Q: What does GGA-PBEsol give for hexagonal Co2OS in P-6m2 (remark: without LO-TO splitting)?
A: The maximum zone-center phonon frequency (no LO-TO splitting) is 430 cm-1.

Task: estimate the PET-OMat-S (machine-learned potential) result for rhombohedral Sc2FeAlO6 in R3.
Answer: V/N 11 A^3/atom

Task: estimate the GGA-PBE result for TaMoS2Se2 in P-6m2.
Answer: DOS within ~0.2 eV of EF 0.451 states/eV per atom

Task: estimate the GGA-PBEsol result for tetragonal Cu2HgHfS4 in I-42m.
Answer: ΔHf -0.6 eV per atom

Q: What does GGA-PBE give for rhombohedral HfCrC2 in R-3m?
A: The V/N is 11 A^3/atom.

Q: What does GGA-PBE give for wurtzite AlSb in P63mc (+1% biaxial strain in the (11-20) plane)?
A: The lowest zone-centre optic mode frequency (negative when imaginary) is 48.63 cm-1.

Q: What does r²SCAN give for hexagonal TaW2N3 in P-62c (under biaxial strain of -1.2% in the (0001) plane)?
A: The DOS within ~0.4 eV of EF is 0.434 states/eV per atom.

Q: What does vdW-DF-cx give for orthorhombic yttrium(III) oxide (Y2O3) in Pbcn (at the lattice parameters of In2O3)?
A: The calculated lowest direct bandgap is 4.432 eV.
Experimentally, unstrained Y2O3 (Ia-3) has a band gap of 5.6 eV (approximate).

Q: What does GGA-PBEsol give for tetragonal In3N2Sb in I-4m2?
A: The ΔHf is 0.2 eV per atom.

Q: What does PET-MAD-S 1.6+D3(BJ) (machine-learned potential) give for trigonal tellurium in P3121 (under biaxial strain of +0.75% in the (11-20) plane)?
A: The V/N is 35 A^3/atom.
As measured, unstrained Te (P3121) has a volume of 33.94 Å³/atom (diffraction).

Task: estimate the GGA-PBEsol result for tetragonal Ca2MnVO6 in P4/mmm.
Answer: net magnetic moment μ 0.3 μB per atom

Q: What does GFN1-xTB (tight binding) give for hexagonal WMoSe4 in P-6m2 (under biaxial strain of +1.5% in the (0001) plane)?
A: The V/N is 20 A^3/atom.